Computed values

compound & symmetry & case & measured & functional & remark & result \\
\hline
V5Pd & Cmmm & - & - & PET-MAD-S 1.6 (machine-learned potential) & - & Hill-averaged shear modulus G$_H$ 53.01 GPa; Young's modulus E in the Hill approximation 144.0 GPa; Hill-averaged Poisson ratio 0.358; v$_L$ (polycrystal) 5.699 km/s; v$_t$ (polycrystal) 2.678 km/s; θ$_D$ from the mean sound velocity 376.7 K \\
CsZnAs & Cmcm & - & - & r2SCAN & - & cell volume per atom 31 Å3/atom \\
Al$_2$GaN$_3$ & Immm, no. 71 & P = 2 GPa & - & r2SCAN & without LO-TO splitting & highest phonon wavenumber at q = 0 (without LO–TO splitting) 681 cm⁻¹ \\
CaSe$_2$ & C2/c, no. 15 & - & - & LDA & - & cell volume per atom 24 Å3/atom \\
CuZnO$_2$ & P4/mmm, no. 123 & - & - & r2SCAN+rVV10 & - & cell volume per atom 9 Å3/atom \\
Al2PSb & R3m & +2.4% biaxial strain in the (0001) plane, other dimensions held & - & PBEsol & - & E$_{strained}$ − E$_{unstrained}$ 13.17 meV per atom; average in-plane stress (tensile positive) 3.417 GPa \\
Sc$_2$O & P$\bar{3}$m1, no. 164 & - & - & rMS-RPBEl & - & formation energy from the elements -1.8 eV/atom \\
FeCoNi2 & P4/mmm & - & - & vdW-DF-cx & - & magnetization M 1.4 μ_B/atom \\
SbNO & Cc, no. 9 & under biaxial strain of +1% in the (001) plane & - & HSE06 & - & lowest zone-center optical phonon frequency (negative if imaginary) 123.6 cm⁻¹ \\
NbIrGa & P-62m & - & - & HSE12s & - & DOS near E$_F$ (about ±0.2 eV) 0.312 states/eV per atom \\
Al$_2$Ga$_3$InN$_6$ & Pmm2, no. 25 & - & - & DD-r2SCANH & - & calculated energy band gap 3.2 eV \\
PtHfSi & P6$_3$mc, no. 186 & - & - & HSE12 & - & DOS near E$_F$ (about ±0.2 eV) 0.156 states/eV per atom \\
Be$_2$LiNaSb$_2$ & P$\bar{3}$m1, no. 164 & - & - & TASK & - & harmonic average of the effective mass of holes over crystal directions 0.307 m_0 \\
LaCu2BiO2Se2 & P4mm & - & - & MACE-MPA-0 (machine-learned potential) & - & elastic modulus C$_{11}$ 128.4 GPa; elastic modulus C$_{12}$ 45.13 GPa; elastic modulus C$_{13}$ 50.76 GPa; elastic modulus C$_{33}$ 86.27 GPa; elastic modulus C$_{44}$ -8.96 GPa \\
MgSiO$_3$ (magnesium metasilicate) & R32, no. 155 & P = 2 GPa & MgSiO3 (Pbca) at ambient pressure: volume 10.43 Å³/atom (diffraction) & SCAN & - & cell volume per atom 9 Å3/atom \\
Sc4NiCu3 & P4/mmm & - & - & TM & - & cell volume per atom 16 Å3/atom \\
ZnLuPO & R$\bar{3}$m, no. 166 & -1.6% strain applied along the [1$\bar{1}$00] axis & - & r2SCAN & - & lowest zone-center optical phonon frequency (negative if imaginary) 81.74 cm⁻¹ \\
Lu$_4$S$_3$O$_4$ & Amm2, no. 38 & - & - & SevenNet-0+D3(BJ) (machine-learned potential) & - & incompressibility 101 GPa \\
ZrHfB$_2$ & Amm2, no. 38 & - & - & PET-OMAD-S (machine-learned potential) & - & incompressibility 167 GPa \\
GaCuMo$_4$ & I422, no. 97 & - & - & WC & - & DOS near E$_F$ (about ±0.2 eV) 0.683 states/eV per atom \\
BiAgSr & I4$_1$md, no. 109 & P = 4 GPa & - & HSE06 & - & calculated energy band gap 0.0 eV \\
Ba$_4$P$_2$IBr & P2/m, no. 10 & - & - & PBEsol+D3 & doubtful & harmonic average of the effective mass of holes over crystal directions 1.191 m_0 \\
WNbSSe$_3$ & P3m1, no. 156 & - & - & GFN1-xTB (tight binding) & without LO-TO splitting & highest phonon wavenumber at q = 0 (without LO–TO splitting) 402 cm⁻¹ \\
GaZn$_2$BaSi & I4mm, no. 107 & - & - & TM & doubtful: the cell isn't fully relaxed & cell volume per atom 20 Å3/atom \\
In$_2$Zn$_2$Lu$_3$Y & I4mm, no. 107 & - & - & HSE06 & - & cell volume per atom 24 Å3/atom \\
D03-ordered triiron aluminide & - & under biaxial strain of +1% in the (001) plane & unstrained Fe3Al (Fm-3m): ordered moment 2.14 μB (for Fe, Fe I site) & HSE06 & - & DOS near E$_F$ (about ±0.2 eV) 0.408 states/eV per atom; spin polarisation near the Fermi level -41.54 %; max. atomic spin moment m$_s$ 3.011 μ_B; E$_{strained}$ − E$_{unstrained}$ -8.922 meV per atom; average in-plane stress (tensile positive) -2.603 GPa \\
FeCaOS & P2$_1$, no. 4 & - & FeCaOS (polar hexagonal layered, CaZnOS type, P63mc): band gap 1.43 eV (powder, diffuse reflectance UV-visible spectroscopy) & HSE06 & - & calculated energy band gap 3.0 eV \\
hcp rhodium & - & P = 4 GPa & - & MN15-L & doubtful & Fermi-surface average of v$_F$ 3.974 10⁵ m/s \\
SnCu$_4$Te$_4$ & I$\bar{4}$2m, no. 121 & - & - & BEEF-vdW & - & DOS near E$_F$ (about ±0.2 eV) 0.479 states/eV per atom \\
Ca3In6Bi2Sb & C2/m & - & - & HSE06 & - & formation energy from the elements -0.4 eV/atom \\
AlRu$_3$Sc$_2$ & Cmmm, no. 65 & - & - & PET-MAD-S 1.6 (machine-learned potential) & - & cell volume per atom 15 Å3/atom \\
Cd$_2$BeSeTe$_2$ & P3m1, no. 156 & - & - & PET-OMAD-S (machine-learned potential) & - & cell volume per atom 28 Å3/atom \\